DFT results

We ran EAM (force field) on CoPt2 (space group I4/mmm) and found that its V/N is 13.6 Å^3/atom.
When Ag3BiO4 (space group P-43n) is calculated with MACE-MPA-0 (machine-learned potential), the V/N is 14.8 Å^3/atom.
We ran r²SCAN on AlBNP (space group P3m1) and found that its V/N is 11.4 Å^3/atom.
When ordered Ca2IrRhAl0.5Ga0.5 (space group C2) is calculated with GGA-PBEsol, the V/N is 20.0 Å^3/atom.
When Ag2Zn4AlGaO8 (space group Amm2) is calculated with GGA-PBEsol (remark: doubtful: it relaxed to a cell whose proportions differ from the given one's by over 8%), the V/N is 12.3 Å^3/atom.
We ran r²SCAN on Zn2TiSnO6 (space group R3) and found that its V/N is 10.8 Å^3/atom.
When TaPt2Ni (space group Pmmn) is calculated with PET-OMat-S (machine-learned potential), the V/N is 14.8 Å^3/atom.
We ran r²SCAN on Mg2NbIr (space group F-43m) and found that its V/N is 16.4 Å^3/atom.
We ran GGA-PBEsol on V2TiO5 (space group Cmcm) and found that its V/N is 11.0 Å^3/atom.
When Sr4Ca4MgAg3 (space group P1) is calculated with GGA-PBEsol, the V/N is 34.9 Å^3/atom.
We ran HSE06 on low-temperature orthorhombic NaCN (space group Pmmn) and found that its V/N is 16.2 Å^3/atom.
When TiNb2Ge6 (space group C222) is calculated with HSE03, the V/N is 15.9 Å^3/atom.
We ran BEEF-vdW on TaRu2In (space group Fm-3m) and found that its V/N is 16.3 Å^3/atom.
We ran GGA-PBEsol on Mg6Se2STe3 (space group P31m) and found that its V/N is 28.9 Å^3/atom.
Measurements on GeO2 (P42/mnm) find a volume of 9.21 Å³/atom (diffraction). When β-quartz GeO2 is calculated with MACE-MPA-0 (machine-learned potential), the V/N is 16.8 Å^3/atom.
When ordered BaMg0.25Cd0.75 (space group Im-3m) is calculated with PET-OMat-S (machine-learned potential), the V/N is 39.6 Å^3/atom.